Relaxed structures from a DFT study of K on Ce's site in CeO2 (Fm-3m)

They can include metastable forms and reference structures, such as a clean host or a free molecule. Learned potentials proposed many of the starting structures, and made any amorphous part.

A periodic cell (Ce19KO40, charge +1), relaxed in DD-RSH-CAM:
60
Lattice="-2.7188 5.4377 8.1565 8.1565 5.4377 2.7188 -8.1565 5.4377 -2.7188" pbc="T T T"
O -4.217 6.783 -1.403
O -7.075 6.521 -0.329
Ce -2.686 2.673 -0.087
Ce -2.834 8.044 -0.15
Ce -5.287 5.184 0.011
K 0.001 10.836 0.158
O -6.82 6.783 1.062
O 1.257 3.803 1.181
O -4.087 6.735 1.334
O -1.336 7.042 1.274
O -3.932 9.491 1.322
O -4.045 3.992 1.351
O -1.384 4.309 1.355
O 1.353 6.528 1.395
O 1.614 9.192 1.457
O -1.087 9.79 2.418
Ce -0.208 2.926 2.705
Ce 2.751 5.37 2.689
Ce -2.738 5.534 2.72
Ce 0.193 7.942 2.712
Ce -5.335 8.265 2.712
Ce -2.866 11.128 2.734
O -1.329 9.563 3.817
O -9.384 9.418 3.948
O 1.403 4.086 4.039
O 3.977 6.751 4.018
O -4.069 6.898 4.022
O -4.094 9.608 4.049
O -1.415 4.149 4.059
O -1.356 6.781 4.071
O 1.371 6.772 4.109
O -6.743 9.508 4.062
O 1.394 9.509 4.147
O -4.095 12.358 4.063
O 6.583 7.072 4.184
O -1.383 12.294 4.168
Ce 2.698 8.195 5.445
Ce -5.437 10.86 5.398
Ce -0.011 10.931 5.407
Ce -0.017 5.445 5.492
Ce -2.758 8.054 5.489
Ce -2.72 13.673 5.505
O 1.37 12.245 6.533
O -4.157 6.839 6.649
O -1.337 9.588 6.551
O 1.41 6.791 6.78
O -1.246 6.929 6.767
O -4.008 9.448 6.798
O -6.666 9.519 6.757
O 1.347 9.523 6.812
O 4.071 9.632 6.785
O -4.141 12.129 6.752
O -1.374 12.238 6.856
Ce 0.033 8.227 7.999
Ce -2.737 10.861 8.085
Ce 0.023 13.574 8.073
Ce 2.754 10.864 8.165
O 1.352 12.22 9.422
O 3.91 9.351 9.475
O 1.276 9.524 9.485

A periodic cell (Ce19KO40, net moment 1 μB), relaxed in DD-RSH-CAM:
60
Lattice="-2.7188 5.4377 8.1565 8.1565 5.4377 2.7188 -8.1565 5.4377 -2.7188" pbc="T T T"
O -4.119 6.845 -1.349
Ce -2.673 2.687 -0.038
Ce 0.01 5.432 0.023
Ce -2.728 8.129 0.042
K -0.229 10.6 0.009
Ce -5.375 5.288 0.054
O 1.403 1.354 0.657
O -6.808 6.783 1.038
O -4.084 4.064 1.324
O -1.377 4.088 1.304
O 1.354 6.741 1.349
O -4.186 9.512 1.349
O 1.37 4.01 1.396
O 4.086 4.19 1.405
O -4.066 6.766 1.364
O -1.322 6.73 1.484
O -1.586 9.308 1.541
O 1.492 9.369 1.548
Ce -0.15 2.765 2.737
Ce -2.722 5.442 2.725
Ce 2.707 5.479 2.717
Ce -5.437 8.167 2.665
Ce -2.719 10.874 2.692
Ce 0.008 8.158 2.758
O -9.362 9.391 3.919
O -1.355 4.088 3.987
O -4.077 6.834 4.003
O 1.294 4.077 4.13
O 1.361 6.78 4.053
O 4.047 6.79 4.062
O -4.059 9.52 4.061
O -6.719 9.568 4.099
O -1.346 9.573 4.098
O -4.114 12.247 4.106
O -1.373 12.255 4.15
O 6.692 6.902 4.22
O 1.367 9.503 4.186
O -1.365 6.805 4.383
Ce 0.075 5.329 5.421
Ce 2.739 8.144 5.44
Ce -2.819 8.268 5.367
Ce -0.032 10.9 5.409
Ce -5.454 10.912 5.465
Ce -2.752 13.594 5.475
O -4.141 6.936 6.648
O 1.343 12.299 6.647
O 4.13 9.547 6.71
O 1.316 6.871 6.767
O -6.733 9.549 6.785
O -1.289 9.467 6.78
O -4.047 9.563 6.765
O 1.453 9.615 6.837
O -1.377 12.179 6.837
O -4.09 12.19 6.887
O -1.313 6.793 7.517
Ce 2.807 10.94 8.14
Ce -0.015 13.601 8.142
Ce 0.236 8.422 8.174
O 3.891 9.325 9.297
O 1.345 12.273 9.467

A periodic cell (Ce19KO40, charge -3), relaxed in DD-RSH-CAM:
60
Lattice="-2.7188 5.4377 8.1565 8.1565 5.4377 2.7188 -8.1565 5.4377 -2.7188" pbc="T T T"
O -6.653 6.924 -1.215
K 0.001 0.001 0.001
Ce -2.704 2.703 -0.012
Ce -5.445 5.44 -0.016
Ce 0 5.439 0
Ce -2.704 8.173 -0.011
O -4.085 4.07 1.328
O -1.368 4.103 1.323
O -4.086 6.808 1.331
O -1.369 6.773 1.323
O 1.323 4.103 1.37
O 4.016 4.088 1.388
O -6.798 6.787 1.423
O 1.323 6.774 1.369
O 4.018 6.789 1.387
O -4.14 9.528 1.359
O -1.502 9.39 1.504
O 1.505 9.391 1.504
Ce -0.011 2.703 2.706
Ce -2.719 5.438 2.685
Ce 2.686 5.441 2.72
Ce -5.437 8.157 2.72
Ce -0.011 8.172 2.706
Ce -2.7 10.875 2.711
O -9.371 9.391 3.936
O -1.385 4.088 4.016
O -4.076 6.787 4.017
O -1.387 6.79 4.017
O 1.331 4.07 4.087
O 1.33 6.807 4.087
O 4.018 6.788 4.079
O -6.734 9.528 4.08
O -4.047 9.508 4.071
O -1.331 9.525 4.141
O 1.359 9.528 4.141
O -4.046 12.244 4.07
O -1.331 12.227 4.142
O 6.654 6.924 4.223
Ce -0.016 5.438 5.446
Ce 2.719 8.158 5.438
Ce -5.402 10.876 5.438
Ce -2.705 8.143 5.453
Ce 0 10.875 5.473
Ce -2.706 13.613 5.451
O -4.221 6.924 6.653
O -1.214 6.923 6.654
O 4.08 9.527 6.735
O 1.423 6.787 6.799
O -6.734 9.525 6.771
O -4.041 9.541 6.788
O -1.349 9.54 6.837
O 1.368 9.508 6.828
O -6.733 12.227 6.77
O -4.04 12.213 6.787
O -1.349 12.212 6.834
O 1.368 12.243 6.828
Ce -0.012 8.141 8.17
Ce 2.729 10.875 8.175
Ce -0.012 13.61 8.169
O 3.935 9.391 9.374

A periodic cell (Ce19KO40, charge -2, net moment 1 μB), relaxed in DD-RSH-CAM with forces of up to 0.10 eV/Å left:
60
Lattice="-2.7188 5.4377 8.1565 8.1565 5.4377 2.7188 -8.1565 5.4377 -2.7188" pbc="T T T"
O -6.657 6.918 -1.212
Ce -2.764 8.105 -0.117
Ce -2.707 2.71 -0.02
Ce -5.465 5.43 -0.006
Ce -0.005 5.442 -0.002
O -4.081 4.06 1.338
O -1.368 4.135 1.324
O 1.316 4.09 1.345
O -4.108 6.778 1.301
O -1.38 6.86 1.34
O 4.005 4.069 1.38
O 1.342 6.743 1.393
O -6.817 6.784 1.425
O 4.029 6.777 1.393
O -4.034 9.494 1.378
O -1.422 9.473 1.414
O 1.472 9.368 1.514
Ce 0.007 2.707 2.706
Ce -2.71 5.449 2.685
Ce 2.717 5.417 2.713
Ce -5.418 8.154 2.713
Ce 0.089 8.105 2.773
Ce -2.759 10.989 2.773
O -9.378 9.402 3.949
O -1.36 4.08 4.02
O -4.06 6.817 3.996
O -1.356 6.764 4.032
O -1.356 9.507 4.049
O 1.385 4.07 4.073
O 1.347 6.798 4.092
O 4.014 6.779 4.097
O -6.742 9.51 4.076
O -4.066 9.545 4.089
O -4.05 12.277 4.076
O 6.651 6.929 4.235
O 1.359 9.515 4.155
O -1.353 12.228 4.163
Ce -2.706 8.148 5.431
Ce -5.418 10.846 5.43
Ce -0.014 5.431 5.46
Ce 2.721 8.181 5.458
Ce -0.001 10.881 5.47
Ce -2.691 13.637 5.471
O -4.217 6.924 6.639
O -1.22 6.935 6.658
O 1.42 6.778 6.793
O -6.754 9.516 6.773
O -4.049 9.532 6.8
O 1.365 9.509 6.829
O -1.361 9.557 6.792
O 4.091 9.554 6.756
O -6.748 12.213 6.752
O -4.06 12.198 6.784
O 1.369 12.234 6.828
O -1.354 12.223 6.854
K -2.697 5.473 8.132
Ce -0.033 8.14 8.144
Ce 2.732 10.89 8.172
Ce -0.01 13.603 8.165
O 3.929 9.383 9.395

A periodic cell (Ce19KO40, charge -1), relaxed in HSE06 with forces of up to 0.15 eV/Å left:
60
Lattice="-2.7188 5.4377 8.1565 8.1565 5.4377 2.7188 -8.1565 5.4377 -2.7188" pbc="T T T"
K -8.108 5.447 -2.651
O -4.234 6.763 -1.407
O -7.133 6.452 -0.294
Ce -2.672 2.649 -0.065
Ce -5.253 5.22 0
Ce -2.709 8.187 0.004
O -6.803 6.788 1.067
O 1.322 3.86 1.329
O -4.028 3.991 1.336
O -1.379 4.205 1.342
O -4.06 6.756 1.349
O -1.34 6.848 1.341
O -4.152 9.487 1.344
O 4.051 4.101 1.361
O 1.337 6.636 1.368
O 1.579 9.277 1.46
O -1.515 9.439 1.489
Ce -0.204 2.91 2.744
Ce 2.688 5.42 2.701
Ce -2.733 5.522 2.716
Ce 0.009 8.173 2.706
Ce -5.372 8.25 2.734
Ce -2.684 10.906 2.69
O -9.34 9.414 3.94
O 4.02 6.723 4.018
O -4.069 6.871 4.026
O 1.292 4.117 4.104
O -1.447 4.169 4.057
O -1.369 6.833 4.071
O 1.338 6.83 4.066
O -6.697 9.539 4.09
O 1.412 9.531 4.142
O -4.033 9.557 4.054
O -1.31 9.554 4.117
O -4.033 12.281 4.056
O -1.346 12.287 4.146
O 6.633 7.006 4.18
Ce 2.745 8.137 5.418
Ce -5.394 10.893 5.416
Ce -0.044 10.862 5.426
Ce 0.004 5.478 5.476
Ce -2.683 8.16 5.461
Ce -2.738 13.637 5.473
O -4.168 6.885 6.649
O 1.358 12.259 6.58
O 4.052 9.59 6.742
O 1.463 6.805 6.771
O -1.185 6.959 6.772
O -6.656 9.495 6.766
O -3.991 9.515 6.778
O 1.364 9.518 6.817
O -1.313 9.597 6.788
O -4.137 12.196 6.801
O -1.4 12.237 6.833
Ce 0.088 8.226 8.073
Ce -2.726 10.879 8.146
Ce 2.759 10.886 8.143
Ce 0.005 13.575 8.097
O 3.966 9.393 9.394
O 1.324 12.216 9.426

A periodic cell (Ce19KO40, net moment 1 μB), relaxed in HSE06:
60
Lattice="-2.7188 5.4377 8.1565 8.1565 5.4377 2.7188 -8.1565 5.4377 -2.7188" pbc="T T T"
O -4.371 6.818 -1.359
O -7.513 6.792 -1.318
Ce -2.734 2.765 -0.139
Ce -0.019 5.423 0.017
Ce -2.762 8.154 0.001
Ce -5.423 5.34 0.07
O -4.119 4.066 1.297
O -1.356 6.748 1.346
O 1.321 6.744 1.347
O 4.007 6.833 1.343
O -6.773 6.873 1.319
O -0.66 1.352 1.4
O -1.394 4.014 1.373
O 1.373 4.028 1.43
O 4.047 4.144 1.372
O -4.061 6.776 1.357
O -4.176 9.496 1.366
O -1.538 9.386 1.489
O 1.503 9.407 1.511
Ce -2.716 5.473 2.701
Ce 2.747 5.469 2.695
Ce -5.433 8.148 2.743
Ce 0.011 8.168 2.706
Ce -2.76 10.738 2.777
Ce -0.016 2.983 2.954
O -9.297 9.307 3.894
O -4.058 6.777 4.049
O -1.375 12.298 4.041
O -1.402 4.209 4.09
O 4.392 6.772 4.058
O -1.31 6.856 4.061
O 1.503 6.865 4.068
O -4.038 9.481 4.076
O -6.709 9.564 4.127
O -1.342 9.562 4.143
O 1.347 9.571 4.149
O -4.074 12.191 4.08
O 1.332 4.187 4.178
Ce 2.775 8.168 5.437
Ce -5.442 10.88 5.435
Ce -0.019 10.915 5.428
Ce -2.758 13.559 5.426
Ce 0.019 5.514 5.52
Ce -2.685 8.127 5.476
O -4.214 6.893 6.699
O -1.214 6.917 6.745
O 4.089 9.502 6.69
O 1.433 6.85 6.803
O -6.719 9.541 6.799
O -4.026 9.52 6.787
O -1.328 9.548 6.833
O 1.377 9.541 6.814
O -4.197 12.161 6.828
O -1.443 12.174 6.785
O 1.338 12.259 6.765
K -2.729 16.029 7.917
Ce 0.058 8.261 8.069
Ce -0.031 13.599 8.128
Ce 2.737 10.879 8.151
O 3.888 9.298 9.293

A periodic cell (Ce19KO40, charge -1), relaxed in DD-RSH-CAM with forces of up to 0.37 eV/Å left:
60
Lattice="-2.7188 5.4377 8.1565 8.1565 5.4377 2.7188 -8.1565 5.4377 -2.7188" pbc="T T T"
K -8.105 5.448 -2.653
O -7.077 6.504 -0.275
Ce -2.664 2.643 -0.077
Ce -5.241 5.209 0.003
Ce -2.699 8.2 0.017
O -6.806 6.792 1.121
O 1.312 3.845 1.307
O -4.029 3.983 1.335
O -1.382 4.205 1.344
O -4.05 6.754 1.337
O -1.331 6.847 1.347
O 4.05 4.122 1.384
O 1.341 6.62 1.367
O -4.145 9.485 1.357
O 1.581 9.269 1.463
O -1.515 9.437 1.467
Ce -0.217 2.912 2.733
Ce 2.69 5.431 2.706
Ce -2.738 5.523 2.716
Ce 0.011 8.166 2.702
Ce -5.372 8.252 2.749
Ce -2.675 10.902 2.69
O -9.346 9.428 3.933
O 4.012 6.72 4.021
O -4.071 6.874 4.028
O -1.451 4.143 4.054
O 1.294 4.136 4.088
O -1.374 6.806 4.069
O 1.33 6.849 4.066
O -6.709 9.52 4.091
O -1.319 9.527 4.094
O 1.407 9.543 4.148
O -4.047 9.561 4.055
O -4.029 12.287 4.062
O -1.342 12.259 4.144
O 6.63 6.999 4.186
Ce 2.744 8.132 5.416
Ce -5.395 10.894 5.419
Ce -0.049 10.856 5.42
Ce -0.005 5.478 5.475
Ce -2.683 8.156 5.466
Ce -2.737 13.64 5.478
O 1.355 12.243 6.582
O -4.164 6.881 6.652
O 4.053 9.597 6.732
O -6.961 12.208 6.731
O 1.466 6.78 6.761
O -1.188 6.976 6.759
O -6.653 9.512 6.769
O -3.992 9.507 6.786
O 1.364 9.495 6.834
O -1.32 9.614 6.768
O -4.14 12.193 6.806
O -1.404 12.258 6.837
Ce 0.093 8.241 8.07
Ce -2.728 10.882 8.141
Ce -0.005 13.577 8.089
Ce 2.765 10.88 8.153
O 3.96 9.398 9.379
O 1.335 12.238 9.428

A periodic cell (Ce19KO40, net moment 1 μB), relaxed in DD-RSH-CAM:
60
Lattice="-2.7188 5.4377 8.1565 8.1565 5.4377 2.7188 -8.1565 5.4377 -2.7188" pbc="T T T"
O -4.385 4.071 -1.365
O -6.64 6.918 -1.208
Ce -2.737 8.108 -0.152
Ce -2.758 2.717 0.007
Ce -0.023 5.445 0.012
Ce -5.419 5.547 0.076
O 1.321 4.133 1.34
O 4.005 4.056 1.347
O -4.13 6.802 1.295
O -3.753 9.531 1.348
O -4.051 4.092 1.358
O -1.348 4.132 1.353
O -6.819 6.746 1.438
O 4.058 6.741 1.374
O 1.378 6.845 1.431
O -1.397 6.866 1.369
O -0.658 9.524 1.404
O 0.638 9.523 1.407
Ce 0.014 2.712 2.703
Ce -2.717 5.394 2.704
Ce 2.747 5.411 2.688
Ce -5.384 8.151 2.719
Ce -2.769 11.024 2.783
Ce -0.018 7.891 2.955
O -4.071 6.798 3.968
O -9.371 9.379 4.021
O 1.39 9.443 4.034
O -1.369 9.468 4.038
O -1.31 4.04 4.062
O 1.507 4.013 4.06
O -1.409 6.685 4.086
O 3.971 6.809 4.088
O -6.726 9.48 4.079
O -4.078 9.546 4.09
O -1.346 12.205 4.143
O -4.042 12.251 4.072
O 1.321 6.695 4.175
O 6.611 6.94 4.205
Ce -2.761 8.182 5.428
Ce -0.029 10.838 5.421
Ce -5.443 10.868 5.432
Ce 0.013 5.373 5.527
Ce 2.717 8.172 5.458
Ce -2.679 13.626 5.485
O -4.258 7.005 6.572
O -1.14 6.988 6.611
O 1.448 6.768 6.848
O 1.331 9.506 6.762
O 4.096 9.523 6.768
O -4.204 9.582 6.836
O -1.452 9.559 6.786
O -6.707 12.222 6.798
O -4.021 12.224 6.778
O -1.326 12.185 6.828
O 1.378 12.231 6.817
K -2.727 5.716 7.925
Ce -0.037 8.157 8.123
Ce 0.068 13.485 8.057
Ce 2.745 10.875 8.159
O 3.94 9.414 9.415
